Computed values

crystal	space group	system	method	remark	volume per atom [Å3/atom]	measured
CGd₃	Immm, #71	-	DFT-r2SCAN	-	26.5	-
cubic tantalum carbide	-	-	DFT-PBEsol	-	10.9	volume = 11.04 Å³/atom (diffraction)
Ag₂CdCl₆Sr	R3, #146	-	DFT-HSE06	-	26.6	-
LuScSe₂	P4/mmm, #123	-	MS-B86bl	doubtful: the cell isn't fully relaxed	21.5	-
pyrochlore Lu2V2O7	Fd-3m	+2.4% uniaxial strain along [110]	DFT-r2SCAN	-	11.1	-
BiNbO₆Sr₂	C2/m, #12	-	DFT-HSE06	-	14.7	-
NbTi₅	Cmmm, #65	-	PET-OMat-S (machine-learned potential)	-	17.4	-
4H-silicon carbide	P6₃mc, #186	+0.5% (10-10) biaxial strain	PET-MAD-S 1.6 (machine-learned potential)	-	10.4	unstrained SiC (27-layer polytype, R3m): volume = 10.34 Å³/atom (diffraction)
GaAlSb2	P21/m	-	PET-MAD-S 1.6+D3(BJ) (machine-learned potential)	-	28.9	-
In2O3	C2/m	-	DFT (LDA)	-	13.0	In2O3 (R-3c): volume = 12.61 Å³/atom (diffraction)
AsSSn₂	R-3m, #166	-	DFT-HSE06	-	23.8	-
O₂SiV	R-3m, #166	-	DFT-r2SCAN	-	9.6	-